Simulation summary

| crystal | symmetry | experimental value | theory | result |
|---|---|---|---|---|
| manganostibite (Mn₇SbO₈(AsO₄)) | - | - | r2SCAN+U | G 48 GPa; Young's modulus E 129 GPa |
| rubidium tetrafluoroaluminate | P4/mbm | volume = 13.75 Å³/atom (diffraction) | r2SCAN+rVV10 | mean atomic volume 13.4 Å³ per atom |